Calculated properties

r²SCAN run on Ba2ZnMoO6 (Fm-3m) finished: computed band gap = 2.6 eV
HSE06 run on Bi2O2(SO4) (C2/c) finished: computed band gap = 4.0 eV
DD-r2SCANH run on Ca3Al2Si3O12 (No. 230) finished: computed band gap = 9.0 eV
G0W0 with spin-orbit coupling run on CsTaN2 (I-42d) finished: computed band gap = 3.4 eV; vs experimental value: CsTaN2 (Fd-3m): band gap = 2.2 eV (powder, diffuse reflectance)